Computed values

rhombohedral GaBAs2 (R3m) was studied in PET-MAD-S 1.6 (machine-learned potential), where its volume equals 18.0 Å³ per atom. tetragonal titanium selenide TiSe2 (P42/nmc) was studied in GFN1-xTB (tight binding) (remark: doubtful), where its volume equals 19.5 Å³ per atom. When TiSe2 (P-3m1) is measured, the volume is 21.80 Å³/atom (diffraction). monoclinic Th2N2BrCl (P21/m) (under biaxial strain of -3% in the (001) plane) was studied in r²SCAN+rVV10, where its volume equals 19.4 Å³ per atom. Within DFT (PBE), rhombohedral TaWCSi (R3m) (under biaxial strain of -2% in the (0001) plane) is found to have a volume of 13.5 Å³ per atom. trigonal hafnium molybdenum nitride HfMoN2 (P-3m1) was studied in SevenNet-l3i5 (machine-learned potential), where its volume equals 11.2 Å³ per atom. AgBiS2 (R-3m) was studied in vdW-DF-cx, where its volume equals 21.9 Å³ per atom. As measured, AgBiS2 (P-3m1) has a volume of 22.79 Å³/atom (diffraction). AuBiZr2O6 (P4/mmm) (at 1.5 GPa) was studied in DFT (PBEsol), where its volume equals 13.5 Å³ per atom. orthorhombic iron selenide FeSe (Cmme) (at 4 gigapascals) was studied in DFT-LDA, where its volume equals 16.2 Å³ per atom. When FeSe (P4/nmm) at ambient pressure is measured, the volume is 19.68 Å³/atom (293 K, diffraction).